First-principles data

We ran r2SCAN on a (11-20)-oriented surface of rhombohedral SnGe4S4Te (space group R3m, No. 160) (5.8 Å thin film) and found that its electron affinity χ is 4.1 eV.

When a neutral vacant I site (site 3 of 3) in monoclinic Mg2BrI3 (space group Pm, No. 6) (supercell size: 24 atoms) is calculated with SCAN+rVV10, the theoretical largest energy gap near the Fermi level is 2.291 eV and the theoretical gap between the highest occupied and lowest unoccupied levels is 0.930 eV.

When a (11-20)-oriented surface of hexagonal TiAuAl intermetallic (space group P-6m2, No. 187) (6.5 Å thin film) is calculated with HSE06, the average DOS within approximately ±0.2 eV of the Fermi level is 0.592 states/eV per atom.

We ran r2SCAN on the (001) surface of Pt2Ni5Ga2 (space group C2/m) (11.0 Å film) and found that its surface energy is 1.7 J/m2.

When a (10-10)-oriented surface of hexagonal IrAl2 intermetallic (space group P-62m, No. 189) (6.1 Å thin film) is calculated with r2SCAN+SOC (remark: doubtful: it includes the strain energy of another functional's geometry), the surface energy is 1.9 J/m2.

We ran r2SCAN+D3(BJ) on a (001)-oriented surface of orthorhombic ScNbB3 (scandium niobium boride) (space group Cmcm, No. 63) (6.2 Å thin film) and found that its average DOS within approximately ±0.2 eV of the Fermi level is 0.473 states/eV per atom.

When Si substituting for B (site 2 of 2) in Al2B3N5 (space group I-4m2) (6.67% Si) is calculated with HSE06, the theoretical largest energy gap near the Fermi level is 3.574 eV and the theoretical gap between the highest occupied and lowest unoccupied levels is 0.000 eV.

When a Ga dopant on a Si site (site 4 of 7) in trigonal GeSi7C7Sn (space group P3m1, No. 156) (site fraction 1/21) is calculated with r2SCAN-L (remark: doubtful: it includes the strain energy of another functional's geometry), the substitution energy is -1.0 eV.

When a (100)-oriented surface of tetragonal CdHg2S3 (cadmium mercury sulfide) (space group I-4m2, No. 119) (4.1 Å thin film) is calculated with PBEsol, the ionisation energy is 5.6 eV.

We ran MACE-MPA-0 (machine-learned potential) on trigonal BaPbRu2O6 (barium lead ruthenium oxide) (space group P3m1, No. 156) and found that its volume per atom is 15 Å^3/atom.

We ran PBEsol on Ag2ZnBr4 (space group P-42m) and found that its theoretical density is 4.883 g/cm^3, its average nearest-neighbour interatomic distance is 2.487 Å, its a-axis length is 6.046 Å, its length of lattice vector c is 5.589 Å and its average distance from Ag to its 4 nearest neighbors is 2.657 Å.

We ran PBEsol on a Cr dopant on a Zr site in CdI2-type ZrTe2 (site fraction 1/9) and found that its average DOS within approximately ±0.4 eV of the Fermi level is 0.307 states/eV per atom, its spin polarization P close to the Fermi level is 6.74 %, its net spin magnetic moment per cell is 2.738 μB and its largest local magnetic moment (spin contribution) is 3.403 μB.

We ran HSE06 on Ga substituting for Cd (site 3 of 4) in Cd4Zn2SeTe5 (space group P1) (1 in 8) (remark: doubtful: a missing or small moment may come from starting with too little spin, or none) and found that its theoretical largest energy gap near the Fermi level is 0.595 eV, its net spin magnetic moment per cell is 0.000 μB and its largest local magnetic moment (spin contribution) is 0.000 μB.

When a (001)-oriented surface of tetragonal IrPt intermetallic (space group I41/amd, No. 141) (7.8 Å thin film) is calculated with HSE06, the theoretical band-gap energy is 0.0 eV.

When a neutral vacant Ca site in monoclinic CaY2ZrAs4 (calcium yttrium zirconium arsenide) (space group P2/m, No. 10) (supercell size: 32 atoms) is calculated with PBEsol, the average DOS within approximately ±0.4 eV of the Fermi level is 0.311 states/eV per atom.

When FeNi2 (space group I41/amd) is calculated with PBEsol, the wavenumber of the lowest-lying optical phonon at the Brillouin zone centre (negative if imaginary) is 114.6 cm⁻¹.

When monoclinic BaLaSi2 (barium lanthanum silicide) (space group P21/m, No. 11) is calculated with r2SCAN, the average DOS within approximately ±0.4 eV of the Fermi level is 0.653 states/eV per atom.

When tetragonal CuC4N6 (space group P42/mnm, No. 136) is calculated with LDA+U, the largest local magnetic moment (spin contribution) is 0.723 μB. In experiments on CuC4N6 (Pnnm), the ordered moment is 1.05 μB (powder, for Cu).

When the (10-10) surface of Y3NiAl3Ge2 (space group P-62m) (11.9 Å film) is calculated with vdW-DF, the workfunction is 2.7 eV.

When a Sn dopant on an In site in monoclinic In2Al3Sb5 (indium aluminum antimonide) (space group Cm, No. 8) (site fraction 1/6) is calculated with PET-OMat-S (machine-learned potential), the substitution energy is 0.5 eV.

We ran HISS on neutral antisite Mg on the Au sublattice (site 1 of 2) in tetragonal Mg2Sc2Au2AgZn (space group P-4m2, No. 115) (supercell size: 32 atoms) and found that its average DOS within approximately ±0.4 eV of the Fermi level is 0.403 states/eV per atom.

When the (311) surface of CaF2 (space group Fm-3m) (11.5 Å film) is calculated with WC, the electron affinity χ is 1.4 eV.

When a La dopant on a Ta site in A15 Ta3Au (space group Pm-3n, No. 223) (site fraction 1/24) is calculated with r2SCAN+SOC, the average DOS within approximately ±0.4 eV of the Fermi level is 0.947 states/eV per atom.

When LaYMg5Cd (space group P4/mmm) is calculated with r2SCAN, the K0 is 42 GPa.